Crystal & Space group & System & experiment & Functional & Remark & Result \\
\hline
Hf4ZrN4 & I4/m & (001) surface & - & DFT-r2SCAN & on (001), next to Hf and Zr & r2SCAN dissociative adsorption energy of H$_{2}$ (adjacent fragments) -1.04 eV \\
BaAc5Se8 & I-4 & - & - & r2SCAN+rVV10 & - & elongation of the equilibrium crystal shape 1.01; flatness of the equilibrium crystal habit 1; mean surface energy of the equilibrium morphology 0.79 J/m²; energy of formation of a 5 nm nanocrystal -2.191 eV/atom; sphericity (Wulff construction) 0.98; proportion of the equilibrium crystal habit covered by {001} faces 4.3 % \\
CaZn7O8 & P3m1 & - & - & DFT-HSE06 & - & calculated band-gap energy 2.84 eV \\
CaNbB$_{4}$ & P6/mmm & N in an interstitial position (N$_{\mathrm{i}}$) & - & DFT-r2SCAN & with the framework broken & interstitial nitrogen binding energy -1.33 eV \\
YGa$_{7}$Se$_{20}$ & Cm & (100) surface & - & r2SCAN+rVV10 & - & surface energy γ 0.18 J/m² \\
Sc3Si & P42/n & (120) surface & - & DFT-r2SCAN & - & work function φ 3.35 eV \\
TaXe8I7F56 & I4 & - & - & DFT-HSE06 & - & calculated band-gap energy 4.71 eV \\
Cd$_{2}$Ir$_{2}$O$_{7}$ & Fd$\bar{3}$m & - & - & DFT-r2SCAN & the magnetic order is undecided & largest local moment 0.46 Bohr magnetons; μ$_{0M}$ 0.08 T; spin polarization ratio at the Fermi energy (absolute value) 32 %; min(E$_{non}$-FM) − E$_{FM}$ -4 meV per magnetic atom \\
Zn$_{3}$WN$_{4}$ & Pmm2 & - & - & DFT-HSE06 & - & ΔH$_{f}$ -0.12 eV/atom \\
Zn3TeSe2 & Cc & - & - & DFT-HSE06 & - & calculated band-gap energy 2.28 eV \\
Sc$_{2}$TeSe & R$\bar{3}$m & - & - & DFT-r2SCAN & - & K$_{0}$ 76 GPa \\
stannite-type Cu2HgSnTe4 & - & - & - & r2SCAN+rVV10 & - & ΔH$_{f}$ -0.17 eV/atom \\
Pt$_{6}$GaGe & I$\bar{4}$2m & (101) surface & - & the study of adsorption in the RPA (on RPBE's orbitals and structures) & - & ΔE$_{RPA}$(top − best non-top site) for CO -0.25 eV \\
Pt$_{5}$Ge$_{2}$ & P4/mmm & - & - & DFT-r2SCAN & - & K$_{0}$ 216 GPa \\
Na$_{2}$MnCr$_{2}$O$_{6}$ & C2/m & - & - & r2SCAN+U & the magnetic order is undecided & largest local moment 2.68 Bohr magnetons; μ$_{0M}$ 0.29 T; min(E$_{non}$-FM) − E$_{FM}$ -15 meV per magnetic atom \\
Nd$_{2}$Pd$_{21}$As$_{6}$ & Fm$\bar{3}$m & - & - & DFT-r2SCAN & - & ΔH$_{f}$ -0.54 eV/atom \\
Y$_{2}$GeAs & Cmcm & - & - & DFT-r2SCAN & - & volumetric mass density 5.65 g/cm3; formation energy ΔE$_{cp}$ relative to the most competing phases 18 meV/atom; cohesive energy 5.13 eV/atom; Fermi-level density of states 0.32 per eV per atom \\
La$_{2}$ZnTiO$_{6}$ & P2$_{1}$/c & - & band gap 3.9 eV (powder, diffuse reflectance) & PBE0 & - & E$_{g}$^PBE0 5.44 eV \\
ZrNb$_{2}$C & Cmmm & (021) surface & - & r2SCAN+rVV10 & - & work function φ 4.29 eV \\
Ba$_{2}$Ga$_{2}$O$_{5}$ & Pbca & - & - & DFT-r2SCAN & - & ΔH$_{f}$ -2.54 eV/atom \\
GaTi4N3 & P63/mmc & neutral N vacancy & - & DFT-r2SCAN & - & change in net spin moment caused by a single vacancy 0.00 Bohr magnetons \\
Sc$_{2}$Zr$_{3}$N$_{4}$ & P$\bar{3}$m1 & species: O2 & - & DFT-r2SCAN & - & energy release (−ΔE) on reactive uptake of O$_{2}$ 12.03 eV per molecule; first-step O$_{2}$ uptake by mass 1.7 % \\
CdS$_{2}$O$_{7}$ & P2$_{1}$/c & - & - & DFT-r2SCAN & - & calculated band-gap energy 5.05 eV \\
PtCuAl$_{4}$ & P4/mmm & (101) surface & - & DFT-r2SCAN & - & surface energy γ 1.38 J/m² \\
CaIrO3-type NaMgF$_{3}$ & - & - & - & r2SCAN+rVV10 & - & total magnetic moment per atom 0.00 μ_B/atom \\
Sr8Cu7CdF32 & Immm & - & - & r2SCAN+U & - & average volume per atom 14.3 Å³/atom \\
dolomite-type MgCd(CO$_{3}$)$_{2}$ & - & - & - & r2SCAN+rVV10 & - & ΔH$_{f}$ -1.91 eV/atom \\
In$_{2}$TeSe$_{2}$ & I4$_{1}$md & neutral vacant Se site (Va$_{\mathrm{Se}}$) & - & DFT-r2SCAN & - & change in net spin moment caused by a single vacancy 0.00 Bohr magnetons \\
ScIn$_{2}$ & Cmmm & - & - & DFT-r2SCAN & - & total magnetic moment per atom 0.00 μ_B/atom \\
GaTiTaO6 & P42nm & (110) surface & - & r2SCAN+rVV10 & - & CBM depth below vacuum (semi-local functional) 5.42 eV; semilocal ionisation potential IP = E$_{vac}$ − E$_{V}$ 7.74 eV \\
Hf$_{3}$FeCo$_{8}$ & R$\bar{3}$m & - & - & DFT-r2SCAN & - & total magnetic moment per atom 1.00 μ_B/atom \\
MnCuGa & Imma & - & - & DFT-r2SCAN & - & largest local moment 4.01 Bohr magnetons; μ$_{0M}$ 0.00 T; spin polarization ratio at the Fermi energy (absolute value) 0.00 %; min(E$_{non}$-FM) − E$_{FM}$ -103 meV per magnetic atom \\